IrO2 (space group P42/mnm) by rev-vdW-DF2 → volume 10.8 Å³/atom [experiment: volume 10.68 Å³/atom (diffraction)]